With HSE06@PBE, we obtain for the (100) surface of Si3GeSn2 (Imm2) (8.2 Å film, hydrogen-capped) a theoretical smallest direct gap of 1.508 eV.
Calculations on wurtzite ZnSe(10-10) surface (P63mc, no. 186) (t_film = 3.5 Å) with HSE06@PBE yield a theoretical smallest direct gap of 3.300 eV. In experiments on bulk ZnSe (wurtzite, P63mc), the band gap is 2.8 eV.
With PBE+D3(BJ), we obtain for chalcopyrite CuGaSe2 a theoretical smallest direct gap of 0.219 eV. When it is measured, the band gap is 1.7 eV (experimental value quoted from Samanta).
With SCAN, we obtain for tetragonal HfO2(1 0 0) surface (t_film = 9.0 Å) a theoretical smallest direct gap of 3.690 eV. Experimentally, bulk HfO2 (monoclinic, P21/c) has a smallest direct gap of 5.61 eV (powder, 300 K, diffuse reflectance).